L12 FeNi3 (Pm-3m): calculated and measured properties

Volume
- expt.: 11.14 Å³/atom (diffraction)
- calculated, vdW-DF2: 12 Å³/atom
- calculated, SevenNet-l3i5 (machine-learned potential): 11.07 Å³/atom
- calculated, r2SCAN: 10.85 Å³/atom
- calculated, PBE0: 11.25 Å³/atom
- calculated, HSE06: 11.26 Å³/atom
- calculated, OFR2: 10.68 Å³/atom
- calculated, PBE: 11.12 Å³/atom
- calculated, HSEsol: 10.85 Å³/atom
- calculated, PBEsol: 10.61 Å³/atom
- calculated, HISS: 11.22 Å³/atom
- calculated, revTPSS: 10.61 Å³/atom
- calculated, PW91: 11.11 Å³/atom
- calculated, vdW-DF-cx: 10.7 Å³/atom
- calculated, WC: 10.63 Å³/atom

C11
- expt.: 250.8 GPa (rectangular parallelepiped resonance)
- expt.: 246 GPa (298 K)
- calculated, r2SCAN0: 260 GPa
- calculated, MS2: 297 GPa
- calculated, revPBE+D3: 308 GPa
- calculated, PBE: 275.8 GPa
- calculated, HSE06: 254 GPa
- calculated, vdW-DF2: 220 GPa
- calculated, PBE0: 260 GPa
- calculated, RPBE: 253 GPa
- calculated, optB88-vdW: 280 GPa
- calculated, MACE-MPA-0 (machine-learned potential): 307.8 GPa
- calculated, vdW-DF3-opt2: 296 GPa
- calculated, r2SCAN: 296 GPa
- calculated, r2SCAN+D3: 307 GPa
- calculated, LDA: 349 GPa

Lattice constant a
- expt.: 3.552 Å (ordered Cu3Au type)
- expt.: 3.54 Å (L1_2)
- expt.: 3.555 Å (L1_2)
- expt.: 3.545 Å (295 K)
- calculated, B3LYP: 3.594 Å
- calculated, PBEsol: 3.488 Å
- calculated, PBE: 3.543 Å
- calculated, optB88-vdW: 3.537 Å
- calculated, AM05: 3.486 Å
- calculated, r2SCANh: 3.527 Å
- calculated, optB86b-vdW: 3.514 Å
- calculated, HSE06: 3.557 Å
- calculated, vdW-DF-cx: 3.498 Å
- calculated, BEEF-vdW: 3.57 Å
- calculated, LDA: 3.449 Å
- calculated, PBE0: 3.556 Å
- calculated, r2SCAN: 3.514 Å
- calculated, PBE+D3: 3.506 Å